{"formula": "SrCu2PdO4", "sg": "No. 131", "xc": "r2SCAN", "D_calc [g cm⁻³]": 6.81, "energy above the convex hull of competing phases [meV atom⁻¹]": 43, "E_coh [eV/atom]": 4.43, "total DOS at the Fermi energy [per eV per atom]": 0.16}
{"formula": "Lu4Co4Al3", "sg": "Pm", "xc": "r2SCAN", "net magnetic moment μ [μB/atom]": 0.00}
{"formula": "ZnBe2MoN4", "sg": "P21", "xc": "r2SCAN", "net magnetic moment μ [μB/atom]": 0.00}
{"formula": "MgIn2Se4", "sg": "No. 166", "xc": "r2SCAN", "D_calc [g cm⁻³]": 4.84, "energy above the convex hull of competing phases [meV atom⁻¹]": -16, "E_coh [eV/atom]": 3.31}
{"formula": "Na2PS3", "sg": "No. 12", "xc": "HSE06", "calculated bandgap energy [eV]": 3.86}
{"formula": "CuZnGeO4", "sg": "No. 49", "xc": "r2SCAN", "atomic volume [A^3/atom]": 12.7}
{"formula": "Ag3Ni2F7", "sg": "Immm", "xc": "r2SCAN+U", "D_calc [g cm⁻³]": 6.22, "energy above the convex hull of competing phases [meV atom⁻¹]": 38}
{"formula": "Ba2RhTaSe6", "sg": "No. 164", "xc": "r2SCAN", "D_calc [g cm⁻³]": 6.48, "energy above the convex hull of competing phases [meV atom⁻¹]": 27, "E_coh [eV/atom]": 4.67}
{"formula": "CsAuF3", "sg": "No. 139", "xc": "r2SCAN", "atomic volume [A^3/atom]": 20.6}
{"formula": "SrMg4GeSb2", "sg": "R-3m", "xc": "r2SCAN", "net magnetic moment μ [μB/atom]": 0.00}
{"formula": "LuOCl", "sg": "No. 129", "xc": "PBEsol, harmonic", "PBEsol frequency of the lowest zone-center optical mode (imaginary given as negative) [cm⁻¹]": 83, "GGA-PBEsol frequency of the top Gamma-point phonon excluding the LO shift [cm⁻¹]": 548, "lowest cell-doubling zone-boundary phonon frequency from PBEsol (imaginary frequencies given as negative) [cm⁻¹]": 31, "largest imaginary phonon frequency from PBEsol (shown as negative, 0 if none) [cm⁻¹]": 0, "maximum phonon frequency (PBEsol) [cm⁻¹]": 619, "PBEsol mean phonon frequency ⟨ω⟩ [cm⁻¹]": 251}
{"formula": "NiC4N3", "sg": "No. 12", "case": "spin-restricted", "xc": "r2SCAN+rVV10", "formation energy from the elements [eV/atom]": 0.47}
{"formula": "KNaAu2O4", "sg": "No. 38", "xc": "r2SCAN+rVV10", "elastic shear modulus [GPa]": 23, "modulus of elasticity [GPa]": 62}
{"formula": "CeB4", "sg": "No. 127", "xc": "PBE", "atomic volume [A^3/atom]": 10.5, "experiment": "volume 10.64 Å³/atom (diffraction)"}
{"formula": "CaMgPt2As2", "sg": "No. 194", "xc": "PBE", "net magnetic moment μ [μB/atom]": 0.00}
{"formula": "CrH2", "sg": "I4/mmm", "xc": "r2SCAN", "D_calc [g cm⁻³]": 4.45, "E_coh [eV/atom]": 2.72, "total DOS at the Fermi energy [per eV per atom]": 0.18}
{"formula": "LiFeAs2O7", "sg": "No. 5", "xc": "r2SCANh", "electronic band gap (r2SCANh hybrid meta-GGA) [eV]": 3.74, "r²SCANh direct–fundamental gap difference [eV]": 0.02}
{"formula": "ScHSe", "sg": "No. 187", "xc": "r2SCAN+rVV10", "D_calc [g cm⁻³]": 5.03, "energy above the convex hull of competing phases [meV atom⁻¹]": -74, "E_coh [eV/atom]": 4.54}
{"formula": "Na2PdH3", "sg": "No. 65", "xc": "HSE06", "calculated min. direct gap [eV]": 2.35, "D_calc [g cm⁻³]": 2.86, "energy above the convex hull of competing phases [meV atom⁻¹]": 19}
{"formula": "Ti3Ag2", "sg": "No. 139", "xc": "r2SCAN", "atomic volume [A^3/atom]": 17.1}
{"formula": "AlSiTe3", "sg": "No. 162", "xc": "r2SCAN", "net magnetic moment μ [μB/atom]": 0.00}
{"formula": "Ti2NbH2", "sg": "No. 139", "xc": "r2SCAN+D3", "formation energy from the elements [eV/atom]": -0.26}
{"formula": "RbNa2Zn3As3", "sg": "P4/nmm", "xc": "HSE06", "calculated bandgap energy [eV]": 1.04}
{"formula": "YNiAl4Ge2", "sg": "No. 166", "xc": "r2SCAN", "net magnetic moment μ [μB/atom]": 0.00}
{"formula": "KAg2F7", "sg": "No. 5", "xc": "r2SCAN", "atomic volume [A^3/atom]": 15.8}
{"formula": "YPtIn", "sg": "P-62m", "xc": "the RPA on formation and cohesion (on PBEsol's orbitals)", "remark": "from fcc In", "RPA energy of formation ΔEf [eV/atom]": -1.08}
{"formula": "KLi2(OH)3", "sg": "No. 40", "xc": "HSE06", "calculated min. direct gap [eV]": 6.78}
{"formula": "chalcopyrite CuAlS2", "sg": "No. 122", "xc": "an optimally tuned hybrid (PBE-based)", "tuned fraction of short-range exact exchange [%]": 25.9, "Wannier spread Ω of the orbital used for tuning [Å²]": 2.93}
{"formula": "Ga2VSe4", "sg": "No. 164", "xc": "r2SCAN+rVV10", "atomic volume [A^3/atom]": 23.4}
{"formula": "KPt2IrS6", "sg": "C2/m", "xc": "r2SCAN", "energy released on O2 uptake [eV per molecule]": 4.45, "gravimetric O2 uptake in the first step [%]": 3.9}
{"formula": "Fe3GeO6", "sg": "No. 5", "xc": "r2SCAN+U", "maximum local magnetic moment [μ_B]": 3.92, "net magnetization [T]": 0.96, "unsigned degree of spin polarisation at EF [%]": 100, "energetic preference for ferromagnetism over the lowest-lying alternative ordering [meV per magnetic atom]": -110}
{"formula": "Cr5F13", "sg": "No. 12", "xc": "r2SCAN+U", "formation energy from the elements [eV/atom]": -2.91}